With HSE06 hybrid DFT, we obtain for O8V2Zn3 (space group R-3m, no. 166) (+2% biaxial strain in the (0001) plane, other dimensions held) a computed smallest direct gap of 4.704 eV, an energy relative to the unstrained cell of 7.412 meV/atom and a mean in-plane stress, positive in tension of 5.085 GPa. As measured, unstrained O8V2Zn3 (Cmce) has a band gap of 2.96 eV (powder, UV-vis absorption edge with integrating sphere).
Calculations on CaCr2In4 (space group I4/mmm, no. 139) with GGA-PBEsol (remark: not the ground state) yield an elastic constant C13 of 25.90 GPa, an elastic constant C33 of 121.8 GPa, an elastic constant C44 of 22.53 GPa, a largest spin moment on one atom of 3.397 μB, a Poisson's ratio (Hill average) of 0.280 and a longitudinal speed of sound in a polycrystal of 3.817 km/s.
Calculations on C3H9Br2ITe (space group C2/c, no. 15) with GGA-PBEsol yield a density of 2.827 g/cm³, a mean distance to the nearest neighbour of 1.465 Å, a lattice constant a of 15.84 Å, a lattice constant b of 10.68 Å, a lattice constant c of 14.77 Å and a β of the conventional cell of 120.2 °.
Calculations on CuCrO2 (space group P63/mmc) (+1.5% biaxial strain in the (0001) plane, other dimensions held) with r2SCAN meta-GGA yield a largest spin moment on one atom of 2.758 μB. Experimentally, unstrained CuCrO2 (R-3m) has an ordered moment of 2.8 μB (single crystal, for Cr, 5 K, neutron diffraction).
Calculations on AuClS2 (space group C2221, no. 20) (+1% uniaxial strain along [100]) with HSE06+D3 yield a computed band gap of 1.71 eV.
Calculations on RhSnTe (space group P21/c, no. 14) (at 1.5 GPa) with HSE06 hybrid DFT yield a longest distance from Rh to its first shell of neighbours of 2.677 Å and a change in volume of -1.345 %.
Calculations on InAsS3Se (space group P1) with DFT-LDA yield a hole mass (harmonic mean over directions) of 0.882 m_e.
Calculations on IrLi4O4 (space group I4/m, no. 87) with BEEF-vdW (remark: not the ground state) yield a largest spin moment on one atom of 1.802 μB.
Calculations on AlW5 (space group C2/m, no. 12) with vdW-DF3-opt2 yield a density of states within about 0.2 eV of the Fermi level of 0.530 states/eV per atom.
With PET-OMat-S (machine-learned potential), we obtain for Au3In2 (space group P-3m1, no. 164) a volume of 22.0 Å³/atom.
Calculations on Al4Co5Ti3 (space group Pmm2, no. 25) with TASK (remark: doubtful) yield a magnetic moment of 0.17 μB/atom.
With SevenNet-l3i5 (machine-learned potential), we obtain for F6InSb (space group R-3, no. 148) a shear modulus (Hill average) of 5.71 GPa, a Young's modulus (Hill average) of 15.11 GPa, an elastic constant C11 of 23.15 GPa, an elastic constant C12 of 12.27 GPa, an elastic constant C13 of 7.73 GPa and an elastic constant C33 of 26.94 GPa.
Calculations on CaCrO4 (space group Imma) with PET-OMAD-S (machine-learned potential) yield an elastic Debye temperature of 354.2 K.
With HSE06+D3, we obtain for Se3Zr (space group P21/m, no. 11) (+0.75% shear strain between [010] and [100]) a computed band gap of 1.11 eV. Experiment gives unstrained Se3Zr (Se3Zr type, P21/m) an optical gap of 1.25 eV.
With GFN1-xTB (tight binding), we obtain for B6NP5 (space group Pmm2) (+3% biaxial strain in the (001) plane, other dimensions held) a computed smallest direct gap of 1.455 eV.
With rev-vdW-DF2, we obtain for ClCoS (space group C2/m, no. 12) (on the lattice of VSCl) a mean distance to the nearest neighbour of 2.224 Å and a mean distance from the Co site to its 8 nearest neighbours of 2.499 Å.
Calculations on CaMnO2 (space group P4/mmm, no. 123) (spins 90° spiral) with GGA-PBEsol yield a magnetic moment of 0.00 μB/atom.
Calculations on InN2Sc (space group P-3m1, no. 164) (P-3m1 order with 25% unlike pairs) with N12 yield an energy relative to the P-3m1 order with 50% unlike pairs of -10.55 meV/atom.
Calculations on B3CsS5 (space group P1, no. 1) (+1.5% uniaxial strain along [100]) with GGA-PBEsol yield a volume of 23.1 Å³/atom.
With SevenNet-l3i5 (machine-learned potential), we obtain for FO3ScSr2 (space group P4/nmm, no. 129) an elastic constant C44 of 31.22 GPa, a Poisson's ratio (Hill average) of 0.307, a longitudinal speed of sound in a polycrystal of 5.814 km/s, a transverse speed of sound in a polycrystal of 3.071 km/s and an elastic Debye temperature of 409.4 K.
With r2SCAN meta-GGA, we obtain for GeO3Sn (space group P-31m, no. 162) an electron effective mass of 0.50 m_e.
With HSE12s, we obtain for L12 LaSn3 (space group Pm-3m, no. 221) a volume of 27.5 Å³/atom. In the lab, LaSn3 (Pm-3m) shows a volume of 27.17 Å³/atom (diffraction).
Calculations on CoIn (space group Pm-3m, no. 221) with LDA+SOC yield a computed band gap of 0.00 eV.
With HSE06 hybrid DFT, we obtain for BiCaFSe2 (space group P4/nmm, no. 129) a volume of 23.9 Å³/atom.
Calculations on GaMn2Ru (space group P4/mmm, no. 123) with GGA-PBEsol yield a volume of 12.9 Å³/atom.
With HSE06 hybrid DFT, we obtain for V2Bi5O12 (space group C2/m) (spins ferromagnetic) a computed band gap of 1.18 eV.
Calculations on CdTe2Zn (space group P4/mmm, no. 123) with N12 yield a volume of 25.3 Å³/atom.
Calculations on 2H-CdI2 (space group P-3m1) with rev-vdW-DF2 (remark: without LO-TO splitting) yield a highest zone-center phonon of 131 cm-1.
With HSE06 hybrid DFT, we obtain for AgCo3Ti8 (space group P4/mmm, no. 123) a computed band gap of 0.00 eV.
Calculations on LiPrS2 (space group R-3m) with PBEsol+SOC (remark: doubtful: the cells may be in different spin or electronic states, so their differences needn't come from the stated change) yield a density of states within about 0.2 eV of the Fermi level of 1.640 states/eV per atom.
With HSE06+D3, we obtain for Ne (space group Fm-3m, no. 225) (remark: doubtful: two programs disagree under rVV10) a hole mass (harmonic mean over directions) of 5.897 m_e.
Calculations on MgPt2Si2 (space group Cmcm, no. 63) with MACE-MPA-0 (machine-learned potential) yield a formation energy of -0.69 eV/atom.